rigid-ion Morse (force field) gives cubic perovskite BaTiO₃ (+1.2% equibiaxial strain in (111)) a volume of 13 Å³/atom. Experimentally, unstrained BaTiO3 (Pm-3m) has a volume of 12.87 Å³/atom (diffraction).

MACE-MPA-0 (machine-learned potential) gives Ba₂BiNbO₆ (space group P4/mmm, No. 123) (under 7.5 GPa) a volume of 15 Å³/atom.

GGA-PBEsol gives Lu2CdS4 (space group Fd-3m) a volume of 23 Å³/atom. As measured, it has a volume of 23.41 Å³/atom (diffraction).

GGA-PBE predicts that FePd₆Au (space group P4/mmm, No. 123) (+1.5% equibiaxial strain in (110)) has a volume of 16 Å³/atom.

MACE-MPA-0 (machine-learned potential) predicts that ferroelectric LiTaO₃ has a volume of 11 Å³/atom. Experiment gives it a volume of 10.56 Å³/atom (diffraction).

GGA-PBE gives KCoO2 (space group I-4) (-0.75% biaxial strain in the (001) plane) a volume of 15 Å³/atom. In the lab, unstrained KCoO2 (P4/nmm) shows a volume of 14.36 Å³/atom (diffraction).

GFN1-xTB (tight binding) gives ordered Sn₀.₃₇₅Si₀.₆₂₅ (space group Cm, No. 8) a volume of 25 Å³/atom.

DFT-LDA predicts that Si₇C₃Ge₄ (space group Imm2, No. 44) (under 5 GPa) has a volume of 15 Å³/atom.